- CuO2Pb (space group Imma): HSE06 hybrid DFT computed VBM–CBM gap 1.9 eV
- CuNbF8 (space group P21): r²SCAN+rVV10 shear modulus μ 21 GPa, elastic modulus 51 GPa
- Ag2MgBe3Al2Te8 (space group P1): r²SCAN+rVV10 formation energy per atom -0.5 eV/atom
- Ba38O39 (space group I4/m): r2SCAN meta-GGA mass per unit volume 5.87 g/cm³, energy relative to competing phases 26 meV/atom, atomisation energy per atom 5.15 eV/atom, density of states at the Fermi energy 0.36 per eV per atom
- Ga3InO6 (space group P-1): evGW0 computed VBM–CBM gap 4.6 eV [experimental value: (In0.25Ga0.75)2O3 (alloy): band gap = 4.55 eV (film)]
- HNa2P3 (space group P-1): r2SCAN meta-GGA mean atomic volume 20 Å^3/atom
- Sc3Ru5Si (space group R-3m): r2SCAN meta-GGA (remark: the magnetic order is undecided) magnetic moment per atom 0.2 μB/atom
- CuAlTe2 (copper aluminum telluride) (space group I-42d): HSE06 hybrid DFT computed VBM–CBM gap 2.3 eV [experimental value: band gap = 2.06 eV]
- Al7InMn3SrTe16 (space group P1): HSE06 hybrid DFT formation energy per atom -0.7 eV/atom
- AlAu4S2 (space group P-3): r2SCAN meta-GGA shear modulus μ 20 GPa, elastic modulus 57 GPa
- KBa3Al5SiO12Te (space group P2): r2SCAN meta-GGA magnetic moment per atom 0.0 μB/atom
- AlAuPd6 (31-2) (space group C2/m): RPBE RPBE ΔE_ads(*H) -0.38 eV, RPBE E_ad(OH) 0.03 eV, RPBE adsorption energy difference ΔE_H − ΔE_OH -0.41 eV